With PBEsol, we obtain for LaVO3 (R-3c) a volume per atom of 12 Å³ per atom. Experiment gives LaVO3 (Pnma) a volume of 12.08 Å³/atom (diffraction).
With r2SCAN, we obtain for MgZnO2 (I-42d) ((100) in-plane biaxial strain of +0.5%) a calculated energy band gap of 2.6 eV. In experiments on MgZnO2 (alloy, P63mc), the band gap is 4.5 eV (film).
With LDA, we obtain for MgHg2PAs (P3m1) a bulk modulus K of 71 GPa.
Calculations on Sr3Ca3Au2Hg2 (Amm2) ((001) in-plane biaxial strain of -1%) with PBEsol yield an a-axis length of 4.263 Å, a length of lattice vector b of 11.67 Å, a lattice parameter c of 12.07 Å, a mass density of 6.517 g/cm^3, a mean NN distance of 3.145 Å and a minimum distance from Sr to its nearest neighbors of 3.190 Å.
Calculations on ScSb3Se3Te3 (Cm) with PBE yield a calculated energy band gap of 0.7 eV.
With MACE-MPA-0 (machine-learned potential), we obtain for InS (Pnnm) (remark: doubtful: it relaxed to a cell whose proportions differ from the given one's by over 8%) a bulk modulus K of 30 GPa.
Calculations on AuInSn2 (P-3m1) with rev-vdW-DF2 (remark: doubtful: it includes the strain energy of another functional's geometry) yield a ΔE_f of -0.1 eV/atom.
Calculations on WMoIrPt (Pmm2) (under uniaxial strain of +2% in the [001] direction) with PBE yield a DOS within ~0.2 eV of E_F of 0.527 states/eV per atom, an average band velocity magnitude at E_F of 5.196 10⁵ m/s and an axial stress under uniaxial loading (tensile positive) of 8.469 GPa.
With PBEsol, we obtain for GeSi3 (P3m1) a lowest q = 0 optical phonon frequency ν_opt (minus sign if imaginary) of 80.84 cm^-1.
With rSCAN, we obtain for Pd2GeSi (Pmn2_1) ((001) in-plane biaxial strain of +1.5%) a DOS within ~0.2 eV of E_F of 0.229 states/eV per atom.
Calculations on an isolated sheet of HfZrSeS3O2 (strained -1% along both in-plane axes) with PBE yield a directionally averaged hole effective mass (harmonic mean) of 0.362 m₀, a strain energy E_s of 1.952 meV per atom and a mean normal membrane stress (tension positive) of -1.329 N/m.
Calculations on Cs2PtBr3F3 (Fmm2) with PBEsol yield a lowest q = 0 optical phonon frequency ν_opt (minus sign if imaginary) of -35.57 cm^-1, a mean electronic dielectric constant ε_∞ of 3.118 and a n_∞ (orientational average) of 1.766.